Computed values

rhombohedral ordered Si0.5Ge0.125Sn0.375 in No. 160, biaxial ε_∥ = +1%, (0001) plane; r2SCAN (remark: without LO-TO splitting); highest phonon wavenumber at q = 0 (without LO–TO splitting) 454 cm⁻¹
hexagonal HgO in No. 186; PBEsol (remark: without LO-TO splitting); highest phonon wavenumber at q = 0 (without LO–TO splitting) 283 cm⁻¹
rhombohedral CaHg2Zn2S5 in No. 160; PET-MAD-S 1.6 (machine-learned potential) (remark: without LO-TO splitting); highest phonon wavenumber at q = 0 (without LO–TO splitting) 357 cm⁻¹
monoclinic ZnSc2GeN4 in No. 6; r2SCAN (remark: without LO-TO splitting); highest phonon wavenumber at q = 0 (without LO–TO splitting) 720 cm⁻¹
tetragonal Ba2TaSnO6 in No. 123; r2SCAN (remark: without LO-TO splitting); highest phonon wavenumber at q = 0 (without LO–TO splitting) 635 cm⁻¹
orthorhombic Zr3Sn in No. 63, at the lattice parameters of Ti3Sn; HSE06 (remark: without LO-TO splitting); highest phonon wavenumber at q = 0 (without LO–TO splitting) 280 cm⁻¹
CaScCu2Pb2 in P-3m1; PBEsol (remark: without LO-TO splitting); highest phonon wavenumber at q = 0 (without LO–TO splitting) 215 cm⁻¹
rock-salt NaBr, 1.5 GPa; PBEsol (remark: without LO-TO splitting); highest phonon wavenumber at q = 0 (without LO–TO splitting) 158 cm⁻¹; vs experiment: NaBr (Fm-3m): highest zone-centre phonon = 135 cm⁻¹ (film, far-infrared transmission)